DFT results

BaSrNF (space group R3m)
functional: DD-r2SCANH with spin-orbit coupling
calculated band gap Eg: 3.11 eV

Ba₂CaBr₆ (space group I4/m)
functional: r2SCAN+rVV10
calculated band gap Eg: 4.13 eV

NaB2H7 (space group C2)
functional: r²SCAN
calculated band gap Eg: 6.33 eV

RbCo4O8 (space group P-1)
functional: r²SCAN
calculated band gap Eg: 0.00 eV

BaZnF₄ (barium zinc fluoride) (space group Cmc2₁)
functional: r2SCAN0
calculated band gap Eg: 8.42 eV

Te₂S₇ (space group C2)
functional: DD-r2SCANH with spin-orbit coupling
calculated band gap Eg: 2.50 eV

Mn3Al5 (space group I4/mmm)
functional: r²SCAN
calculated band gap Eg: 0.00 eV

RbHgSbSe₃ (space group P2₁/c)
functional: r2SCAN+rVV10
calculated band gap Eg: 1.31 eV
experiment: band gap 1.7 eV (powder, diffuse reflectance)

YbSbO₄ (space group Pnc2)
functional: HSE06
calculated band gap Eg: 4.18 eV

LaBi2O4I (space group P4mm)
functional: HSE06
calculated band gap Eg: 2.41 eV

matlockite-type bismuth oxide iodide
functional: HSE06
calculated band gap Eg: 2.37 eV
experiment: band gap 1.86 eV

matlockite-type strontium fluorobromide
functional: r2SCAN+rVV10
calculated band gap Eg: 5.75 eV

MgSc₂Se₄ (magnesium scandium selenide) (space group Imma)
functional: HSE06
calculated band gap Eg: 1.56 eV
experiment: MgSc2Se4 (Fd-3m): optical gap 2.3 eV (a weak edge, below a stronger one near 2.8 eV, at 295 K, from a Tauc plot of absorption, on a powder)

NiSn(BO₃)₂ (space group R3̄)
functional: HSE06
calculated band gap Eg: 5.20 eV

Cs2LiP (space group P63/mmc)
functional: HSE06
calculated band gap Eg: 0.89 eV

Sr₄GeAs₄ (space group P4̄3n)
functional: HSE06
calculated band gap Eg: 1.42 eV

NaCaAs (space group F4̄3m)
functional: HSE06
calculated band gap Eg: 2.36 eV

TiSnF₈ (space group P4/mmm)
functional: r2SCAN+rVV10
calculated band gap Eg: 3.23 eV

Cu₂CdO₃ (space group Pmmn)
functional: r²SCAN
calculated band gap Eg: 0.94 eV

Rb₂TlAlF₆ (space group Fm3̄m)
functional: r2SCAN0
calculated band gap Eg: 7.56 eV

CuAlS₂ (copper aluminum sulfide) (space group P4̄m2)
functional: HSE06
calculated band gap Eg: 2.80 eV
experiment: CuAlS2 (chalcopyrite, I-42d): band gap 3.5 eV (298 K)

KCuTiSe3 (space group Cmcm)
functional: HSE06
calculated band gap Eg: 0.21 eV

K₂S₃O₁₀ (space group C2)
functional: HSE06
calculated band gap Eg: 7.19 eV

LiCrGeO₄ (space group Cmcm)
functional: r2SCAN+U
calculated band gap Eg: 2.63 eV

KAgO (space group Cmcm)
functional: r²SCAN
calculated band gap Eg: 1.66 eV

GeSiH2 (space group P213), start: r²SCAN
functional: GW (G0W0@r2SCAN)
calculated band gap Eg: 4.16 eV

LiRhO₂ (space group Fd3̄m)
functional: r2SCAN+rVV10
calculated band gap Eg: 1.85 eV

SrSnSiO₅ (space group C2/c)
functional: HSE06
calculated band gap Eg: 5.07 eV

RbRa₂Nb₃O₁₀ (space group Cm)
functional: HSE06
calculated band gap Eg: 3.42 eV

ZnMnTc₂O₆ (space group R3)
functional: r²SCAN
calculated band gap Eg: 0.99 eV

MoSeI (space group F4̄3m)
functional: HSE06
calculated band gap Eg: 1.72 eV

LiY₃Mn₃Ge₂ (space group P6̄2m)
functional: r²SCAN
calculated band gap Eg: 0.00 eV